pyrite-type MgO$_2$, -2% biaxial strain in the (001) plane
functional: r2SCAN
remark: without LO-TO splitting
highest optical phonon frequency at Γ: 925 cm⁻¹

tetragonal VNi$_2$Si$_2$ [I4/mmm]
functional: N12
remark: without LO-TO splitting
highest optical phonon frequency at Γ: 584 cm⁻¹

rhombohedral NaSbSe$_2$ [R$\bar{3}$m], -0.75% biaxial strain in the (11-20) plane
functional: r2SCAN
remark: without LO-TO splitting
highest optical phonon frequency at Γ: 194 cm⁻¹

monoclinic SO$_3$ [P2$_1$/c]
functional: r2SCAN+D3(BJ)
remark: without LO-TO splitting
highest optical phonon frequency at Γ: 1527 cm⁻¹

tetragonal CoPd$_8$ [I4/mmm]
functional: PET-OMat-S (machine-learned potential)
remark: without LO-TO splitting
highest optical phonon frequency at Γ: 201 cm⁻¹

CS2 [R-3c], at 2 GPa
functional: r2SCAN+D3(BJ)
remark: without LO-TO splitting
highest optical phonon frequency at Γ: 1592 cm⁻¹
measured: CS2 (Cmce) at ambient pressure: highest zone-centre phonon = 1530 cm⁻¹ (ATR infrared)

TbRu₂B₂ [I4/mmm]
functional: HSE06
remark: without LO-TO splitting
highest optical phonon frequency at Γ: 586 cm⁻¹

Sn5S2Se2Te [R3m], -1.2% biaxial strain in the (10-10) plane
functional: PBEsol
remark: without LO-TO splitting
highest optical phonon frequency at Γ: 215 cm⁻¹

B2 NiAl [Pm-3m], +3% shear strain between [110] and [001]
functional: LDA
remark: without LO-TO splitting
highest optical phonon frequency at Γ: 334 cm⁻¹

orthorhombic BaHN [Pnma]
functional: r2SCAN
remark: without LO-TO splitting
highest optical phonon frequency at Γ: 3242 cm⁻¹

tetragonal Ag$_2$ScSn [P4/mmm]
functional: LDA
remark: without LO-TO splitting
highest optical phonon frequency at Γ: 234 cm⁻¹

tetragonal WTi$_2$Pt [P4/mmm]
functional: PBEsol
remark: without LO-TO splitting
highest optical phonon frequency at Γ: 284 cm⁻¹

hexagonal CsICl$_2$ [P6$_3$/mmc]
functional: r2SCAN
remark: without LO-TO splitting
highest optical phonon frequency at Γ: 276 cm⁻¹

trigonal TlGeGaF$_6$ [P3], on the lattice of TlSnGaF6
functional: r2SCAN
remark: doubtful; without LO-TO splitting
highest optical phonon frequency at Γ: 586 cm⁻¹

trigonal HfSeTe [P$\bar{3}$m1]
functional: optB88-vdW
remark: without LO-TO splitting
highest optical phonon frequency at Γ: 206 cm⁻¹

hexagonal AlB$_2$N$_3$ [P6$_3$mc], at 8 GPa
functional: r2SCAN
remark: without LO-TO splitting
highest optical phonon frequency at Γ: 1284 cm⁻¹